## NaLi3Te2 (No. 115)
HSE06+BSE results
n at 589 nm including e–h interaction: 2.611

## zinc-blende GaN (F-43m)
G0W0+BSE results
n at 589 nm including e–h interaction: 2.436
experimental value: refractive index 2.5 (zincblende, at 413 nm)

## cubic ZrO2 (Fm-3m)
HSE06+BSE results
n at 589 nm including e–h interaction: 2.419
experimental value: refractive index 2.18 (cubic, at 589 nm, cubic zirconia)

## BiInO3 (Pna21), +1% biaxial strain in the (010) plane
HSE06+BSE results
n at 589 nm including e–h interaction: 2.553

## BaSr5Si2O10 (No. 42), -2.4% biaxial strain in the (001) plane
G0W0+BSE results
n at 589 nm including e–h interaction: 1.881

## Pb2ZrTiO6 (PZT 50/50) (No. 8), -4.5% biaxial strain in the (010) plane
HSE06+BSE results
n at 589 nm including e–h interaction: 2.688
experimental value: PbZr0.5Ti0.5O3 (alloy, P4mm): refractive index 2.54 (film, ellipsometry at 633 nm)

## perovskite KTO, +3.6% shear strain between [110] and [001]
HSE06+BSE results
n at 589 nm including e–h interaction: 2.376
experimental value: unstrained KTaO3 (cubic perovskite, Pm-3m): refractive index 2.24 (single crystal, paraelectric phase)

## spinel magnesium orthogermanate, +2.4% uniaxial strain along [001]
HSE06+BSE results
n at 589 nm including e–h interaction: 1.850
experimental value: unstrained Mg2GeO4 (Fd-3m): refractive index 1.769 (powder, at 589 nm, grain immersion in white light)

## theta-aluminum oxide (No. 12), +0.8% uniaxial strain along [100]
HSE06+BSE results
n at 589 nm including e–h interaction: 1.792
experimental value: unstrained Al2O3 (sapphire, R-3c): refractive index 1.762 (mean index)

## InScO3 (No. 161)
HSE06+BSE results
n at 589 nm including e–h interaction: 2.220

## Al2PAs (No. 160), on the lattice of Ga2PAs
HSE06+BSE results
n at 589 nm including e–h interaction: 3.247

## AlB2N3 (No. 156), +1% uniaxial strain along [11-20], other dimensions held
HSE06+BSE results
n at 589 nm including e–h interaction: 2.263

## GaAl4N5 (No. 82)
HSE06+BSE results
n at 589 nm including e–h interaction: 2.280

## AlN (aluminum nitride), +2% uniaxial strain along [0001]
HSE06+BSE results
n at 589 nm including e–h interaction: 2.238
experimental value: unstrained AlN (P63mc): refractive index 2.11 (at 1550 nm, 300 K)

## Na2H6GeO6 (No. 148)
HSE06+BSE results
n at 589 nm including e–h interaction: 1.736

## Ba2SrO3 (No. 164)
HSE06+BSE results
n at 589 nm including e–h interaction: 2.098

## MgZnO2 (No. 160), +1.2% biaxial strain in the (10-10) plane
G0W0+BSE results
n at 589 nm including e–h interaction: 1.960

## KLiO (Cmce), +0.75% shear strain between [100] and [010]
G0W0+BSE results
n at 589 nm including e–h interaction: 1.833

## RbK2I3 (No. 164)
HSE06+BSE results
n at 589 nm including e–h interaction: 1.928

## LaLuY2O6 (No. 6), +1% uniaxial strain along [100], other dimensions held
HSE06+BSE results
n at 589 nm including e–h interaction: 2.146

## HfO2 (P42/nmc), at 5 GPa
HSE06+BSE results
n at 589 nm including e–h interaction: 2.302
experimental value: HfO2 (phase not stated) at ambient pressure: refractive index 2.122 (at 589 nm)

## CaZn4O5 (No. 139)
HSE06+BSE results
n at 589 nm including e–h interaction: 2.186

## CsRbBr2 (No. 123), on the lattice of CsRbCl2
HSE06+BSE results
n at 589 nm including e–h interaction: 1.960

## HfZrGe2O8 (No. 119), +3% biaxial strain in the (100) plane
HSE06+BSE results
n at 589 nm including e–h interaction: 2.106